{"compound": "SrPtAs", "space_group": "P63/mmc", "method": "DFT-HSE06", "calculated Eg [eV]": 0.00, "experiment": "band gap = 0 eV (a metal, no gap)"}
{"compound": "Y6Sc3C2N6", "space_group": "P-31m", "method": "r2SCAN+rVV10", "ΔEf [eV atom⁻¹]": -1.55}
{"compound": "hafnium vanadium iron carbide (HfVFeC)", "space_group": "I4mm, no. 107", "method": "DFT-r2SCAN", "largest atom-resolved magnetic moment [Bohr magnetons]": 2.16, "magnetization [T]": 0.15, "magnitude of the spin polarization at the Fermi level [%]": 22}
{"compound": "KMoAsS", "space_group": "R3m, no. 160", "method": "r2SCAN+rVV10", "crystallographic density Dx [g/cc]": 4.99, "energy relative to the most stable decomposition products [meV/atom]": 88, "E_coh per atom [eV atom⁻¹]": 4.00}